Task: estimate the HSE result for baddeleyite-type TiO$_2$ [P2$_1$/c, no. 14] (+3% uniaxial strain along [010]).
Answer: unit cell dimension a 4.758 Å, unit cell dimension b 4.998 Å, unit-cell parameter c 4.980 Å, density ρ 4.550 g/cm^3, average nearest-neighbour interatomic distance 1.915 Å and minimum first-shell distance around O 1.880 Å
Experimentally, unstrained TiO2 (akaogiite, P21/c) has a density of 4.72 g/cm³.

Task: estimate the r²SCAN result for monoclinic Ta$_2$IrNi$_8$ [C2/m, no. 12] (-0.75% biaxial strain in the (001) plane).
Answer: unit cell dimension a 13.12 Å, unit cell dimension b 3.609 Å, unit-cell parameter c 5.714 Å, density ρ 12.96 g/cm^3, average nearest-neighbour interatomic distance 2.491 Å and minimum first-shell distance around Ni 2.446 Å

Task: estimate the r²SCAN result for cubic SrTiF$_6$ [Fm$\bar{3}$m, no. 225].
Answer: unit cell dimension a 8.581 Å, density ρ 2.623 g/cm^3 and average nearest-neighbour interatomic distance 1.943 Å

Task: estimate the r²SCAN result for A15 Nb$_3$Ir (+0.5% uniaxial strain along [111]).
Answer: unit cell dimension a 5.150 Å, density ρ 11.45 g/cm^3, average nearest-neighbour interatomic distance 2.649 Å, minimum first-shell distance around Ir 2.873 Å, maximum distance from Ir to its first-shell neighbors 2.885 Å and average strain perpendicular to the loading direction -0.167 %
In the lab, unstrained Nb3Ir (A15, Pm-3n) shows a = 5.14 Å. In the lab, unstrained Nb3Ir (Pm-3n) shows a density of 11.52 g/cm³.

Q: What does r²SCAN give for monoclinic SnGe$_5$ [P2$_1$/m, no. 11]?
A: The unit cell dimension a is 7.154 Å, the unit cell dimension b is 4.121 Å, the unit-cell parameter c is 10.09 Å, the density ρ is 5.382 g/cm^3, the average nearest-neighbour interatomic distance is 2.487 Å and the conventional-cell β is 90.10 °.

Task: estimate the HSE06+D3 result for C12H12N2Te2 [P-1] (at 6 GPa).
Answer: unit cell dimension a 6.346 Å, unit cell dimension b 6.790 Å, unit-cell parameter c 7.193 Å, density ρ 2.900 g/cm^3, average nearest-neighbour interatomic distance 1.210 Å and minimum first-shell distance around Te 2.089 Å

Q: What does rev-vdW-DF2 give for trigonal W$_2$Mo$_2$SeTe$_7$ [P3m1, no. 156]?
A: The unit cell dimension a is 3.506 Å, the unit-cell parameter c is 27.92 Å, the density ρ is 8.557 g/cm^3 and the average nearest-neighbour interatomic distance is 2.705 Å.

Task: estimate the r²SCAN+rVV10 result for CSe2 [P42/mnm].
Answer: unit cell dimension a 5.543 Å, unit-cell parameter c 5.845 Å, density ρ 3.143 g/cm^3, average nearest-neighbour interatomic distance 1.691 Å, minimum first-shell distance around Se 1.691 Å and maximum distance from Se to its first-shell neighbors 1.691 Å

Task: estimate the r²SCAN result for rhombohedral Pt$_3$AuSn$_8$ [R$\bar{3}$, no. 148] (at 6 GPa).
Answer: unit cell dimension a 9.156 Å, unit-cell parameter c 11.21 Å, density ρ 10.61 g/cm^3, average nearest-neighbour interatomic distance 2.651 Å, minimum first-shell distance around Pt 2.635 Å and maximum distance from Pt to its first-shell neighbors 2.673 Å

Task: estimate the GGA-PBEsol result for tetragonal Fe$_5$Ga [P4/mmm, no. 123] (remark: doubtful).
Answer: unit cell dimension a 2.853 Å, unit-cell parameter c 8.285 Å and average nearest-neighbour interatomic distance 2.424 Å

Q: What does HSE06+D3 give for WCl6 [R-3] (at 6 GPa)?
A: The unit cell dimension a is 5.685 Å, the unit-cell parameter c is 15.71 Å, the density ρ is 4.494 g/cm^3, the average nearest-neighbour interatomic distance is 2.260 Å, the minimum first-shell distance around Cl is 2.260 Å and the maximum distance from Cl to its first-shell neighbors is 2.260 Å.
As measured, WCl6 (rhombohedral, R-3) at ambient pressure has a density of 3.52 g/cm³ (298 K). As measured, WCl6 (α, R-3) at ambient pressure has a = 6.088, c = 16.68 Å.

Q: What does r²SCAN give for tetragonal Mo$_8$Cr [I4/mmm, no. 139] (+1% biaxial strain in the (001) plane)?
A: The unit cell dimension a is 9.450 Å, the unit-cell parameter c is 3.106 Å, the density ρ is 9.813 g/cm^3, the average nearest-neighbour interatomic distance is 2.691 Å, the minimum first-shell distance around Mo is 2.681 Å and the maximum distance from Mo to its first-shell neighbors is 3.180 Å.

Q: What does HSE06+D3 give for monoclinic C$_7$H$_5$P [Pc, no. 7]?
A: The unit cell dimension a is 4.023 Å, the unit cell dimension b is 5.774 Å, the unit-cell parameter c is 13.96 Å, the density ρ is 1.235 g/cm^3, the average nearest-neighbour interatomic distance is 1.163 Å and the conventional-cell β is 95.08 °.

Q: What does r²SCAN+D3(BJ) give for AsSb5 [Cm] (-1.6% biaxial strain in the (001) plane)?
A: The unit cell dimension a is 11.90 Å, the unit cell dimension b is 4.045 Å, the unit-cell parameter c is 8.809 Å, the density ρ is 6.056 g/cm^3, the average nearest-neighbour interatomic distance is 2.766 Å and the minimum first-shell distance around As is 2.669 Å.

Q: What does HSE give for FeSi2 [Cmce] (-2% biaxial strain in the (010) plane)?
A: The unit cell dimension a is 9.582 Å, the unit cell dimension b is 7.733 Å, the unit-cell parameter c is 7.573 Å, the density ρ is 5.303 g/cm^3, the average nearest-neighbour interatomic distance is 2.276 Å and the minimum first-shell distance around Fe is 2.274 Å.
In the lab, FeSi2 (Cmce) shows a = 9.879, b = 7.799, c = 7.839 Å (on the paper's own axes). In the lab, unstrained FeSi2 (Cmce) shows a density of 4.74 g/cm³.

Task: estimate the r²SCAN result for trigonal CaMgTeSO$_8$ [P3m1, no. 156].
Answer: unit cell dimension a 5.429 Å, unit-cell parameter c 6.542 Å, density ρ 3.501 g/cm^3 and average nearest-neighbour interatomic distance 1.734 Å